DFT results

PBE+D3(BJ) predicts that a neutral copper vacancy defect (site 2 of 2) in ordered CuGa0.5Al0.5S2 [I-4] (under +2.25% of biaxial strain in the (001) plane, 32-atom cell) (remark: doubtful: the moment doesn't fit the electron count, so bands are partly filled on this k-mesh) has a calculated widest gap near the Fermi level of 1.239 eV and a calculated gap between filled and empty levels of 0.000 eV.
PBEsol gives β-SbO2 [C2/c] a volume of 12.8 Å³/atom. Experiment gives it a volume of 12.66 Å³/atom (diffraction).
r2SCAN predicts that the (010) surface of Ti2PtNiSi2 [Pmc21] (21.7 Å film) has a work function of 4.14 eV.
LDA predicts that MgZnO2 [C2/m] has a calculated widest gap near the Fermi level of 2.046 eV and a calculated gap between filled and empty levels of 2.046 eV. In experiments on Mg0.5Zn0.5O (alloy), the band gap is 4.5 eV (film, metastable solid solution).
r2SCAN+rVV10 predicts that VTaN2 [P-6] (remark: doubtful) has a density of states within about 0.4 eV of the Fermi level of 0.226 states/eV per atom.
LDA gives neutral fluorine in an interstitial position in ScLuSi2O7 [C2] (33-atom cell) a net spin moment of the cell of 0.982 μB and a largest spin moment on one atom of 0.080 μB.
PBE predicts that marcasite LiO2 [Pnnm] has a volume of 8.9 Å³/atom. Experiment gives it a volume of 9.61 Å³/atom (diffraction).
PBEsol gives a neutral indium-on-potassium antisite defect in InKBr2 [P-3m1] (36-atom cell, from the pure elements) (remark: doubtful: it includes the strain energy of another functional's geometry) a formation energy of 2.37 eV.